Computed values

Crystal  Symmetry  Method  Remark  Bulk modulus [GPa]  lab value
TlCdRhI6  P312  PET-MAD-S 1.6 (machine-learned potential)  -  14  -
Ti4CN3  P-3m1  PBEsol  -  283  -
BaNiZnBr6  P312  WC  -  32  -
Ca6Mg2CuAg3  I4mm  PBEsol  -  34  -
In3GaN2SbP  Cm  PBEsol  -  81  -
Al4N3P  I-42m  MACE-MPA-0 (machine-learned potential)  -  155  -
Sc4Bi3Te  Cmmm  PBEsol  -  66  -
OsB2  P63/mmc  PET-OMAD-S (machine-learned potential)  -  304  OsB2 (Pmmn): bulk modulus 365 GPa (X-ray diffraction under pressure)
Ba5Sr3Au4  Cm  SevenNet-l3i5 (machine-learned potential)  -  10  -
MgTi3C  Pm-3m  PET-MAD-S 1.6 (machine-learned potential)  -  158  -
Mg2RuGa  Imm2  PBEsol  -  87  -
NiNbVO6  P1  SevenNet-l3i5 (machine-learned potential)  doubtful  92  -
Cd2SeTe  P3m1  PET-OMAD-S (machine-learned potential)  -  45  -
Cd3ZnTe3S  Pmm2  Stillinger-Weber (force field)  -  52  -
Nb2MoNi  P4/mmm  PBEsol  -  216  -
TiHf2B6  P6/mmm  PET-OMat-S (machine-learned potential)  -  241  -
RbLaO2  P63/mmc  PBEsol  -  71  -
NaAuS  Cmcm  PET-OMat-S (machine-learned potential)  -  21  -
Ba2Zn2O2SeTe  P3m1  PET-OMat-S (machine-learned potential)  -  44  -
LiInSnTe3Se  P1  PBE0-1/3  -  20  -
ScNiCu  Imma  PET-OMat-S (machine-learned potential)  -  119  -
AgSc4AlSe8  P-42m  SevenNet-l3i5 (machine-learned potential)  -  12  -
ordered Ta1.5Nb0.5W  P4/mmm  SevenNet-l3i5 (machine-learned potential)  -  211  -
Pt2PdCu3  P4/mmm  EAM (force field)  doubtful: it relaxed to a cell whose proportions differ from the given one's by over 8%  172  -
BaCuSnSb  Cmcm  PBEsol  -  54  -
Ba3SrSi2S8  C2  PET-OMat-S (machine-learned potential)  -  30  -
CaNbNO2  P4mm  MACE-MPA-0 (machine-learned potential)  -  102  -
MgHf2Pt2  Immm  PET-OMat-S (machine-learned potential)  -  146  -
PbZnHg2S4  I-42m  PBEsol  -  56  -
Y3Cu2Ag  P4/mmm  PBEsol  -  78  -
InGa3Sb4Se4  Cm  rVV10  -  24  -
BeAlSiP3  Cc  PBEsol  -  92  -